Computed values

- Cu in Fm-3m: EAM (force field) incompressibility 138 GPa [experiment: bulk modulus = 140 GPa (fcc)]
- tetragonal Ge3C in P-4m2: vdW-DF incompressibility 73 GPa
- tetragonal BaSrRu2O6 in P4/mmm: MACE-MPA-0 (machine-learned potential) incompressibility 165 GPa
- tetragonal Fe2Pt3Pd3 in P4mm: EAM (force field) incompressibility 231 GPa
- B3 AlP, with the lattice vectors of GaP: DFT-PBE incompressibility 80 GPa [experiment: unstrained AlP (F-43m): bulk modulus = 95 GPa]
- MgScSe2I in P2/m, on the lattice of MgAlSe2I: PET-OMat-S+D3(BJ) (machine-learned potential) incompressibility 34 GPa
- GaP in R-3m: GFN1-xTB (tight binding) incompressibility 60 GPa [experiment: GaP (zincblende, F-43m): bulk modulus = 88 GPa]
- cubic perovskite ScLaO3 in Pm-3m: DFT-PBEsol incompressibility 171 GPa
- tetragonal Hg5S4Te in I-4m2: PET-OMat-S (machine-learned potential) incompressibility 45 GPa
- fluorite-type SnO2 in Fm-3m: DFT-PBEsol incompressibility 209 GPa [experiment: SnO2 (cassiterite (rutile structure), P42/mnm): bulk modulus = 212.3 GPa (298 K, adiabatic)]
- cubic C in Fd-3m: r2SCAN+rVV10 incompressibility 455 GPa [experiment: bulk modulus = 442 GPa (diamond, ultrasonic measurement)]
- trigonal Al2NP in P3m1: MACE-MPA-0 (machine-learned potential) incompressibility 118 GPa
- cubic CsPbBr3: DFT-PBE incompressibility 19 GPa [experiment: CsPbBr3 (orthorhombic perovskite, Pnma): bulk modulus = 17.5 GPa (300 K, high-pressure synchrotron powder XRD)]
- trigonal Ga2AlPAs2 in P3m1: DFT-PBEsol incompressibility 75 GPa
- SnGeSiO6 in Cc: SevenNet-0 (machine-learned potential) incompressibility 81 GPa
- tetragonal Li2TiF6 in P42/mnm: DFT (r2SCAN) incompressibility 57 GPa
- trigonal InAlN2 in P3m1: DFT-PBEsol incompressibility 162 GPa
- orthorhombic MnFeNi in Imm2: MEAM (force field) incompressibility 164 GPa
- In2GaAs3 in P3m1: DFT (r2SCAN) incompressibility 61 GPa
- rhombohedral Sn5Si3 in R3m: PET-OMat-S (machine-learned potential) incompressibility 46 GPa
- orthorhombic GaAlO3 in Imma: SevenNet-0 (machine-learned potential) incompressibility 207 GPa
- rhombohedral Cd2SeTe in R3m: DFT (LDA) incompressibility 50 GPa
- trigonal Pb3BrI5 in P3m1: r2SCAN+rVV10 incompressibility 15 GPa
- β-GaN: PET-OMat-S+D3(BJ) (machine-learned potential) incompressibility 175 GPa [experiment: GaN (hexagonal): bulk modulus = 210 GPa (derived from measured elastic constants, Brillouin scattering)]
- rhombohedral Hg6SSe5 in R3: DFT (r2SCAN) incompressibility 50 GPa
- B1 InN: DFT-PBE incompressibility 160 GPa [experiment: bulk modulus = 170 GPa]
- rhombohedral FeAu4 in R-3m: EAM (force field) incompressibility 165 GPa
- tetragonal Hg5S2Se3 in I-4m2: Stillinger-Weber (force field) incompressibility 58 GPa
- Hf2SnSiO8 in Imm2: MACE-MPA-0 (machine-learned potential) incompressibility 203 GPa
- trigonal SiGe in P3m1: DFT-PBEsol incompressibility 81 GPa
- orthorhombic In2AlN3 in Immm: DFT (r2SCAN) incompressibility 207 GPa
- tetragonal Ge2ZrSnO6 in P4/mmm: DFT-PBE incompressibility 156 GPa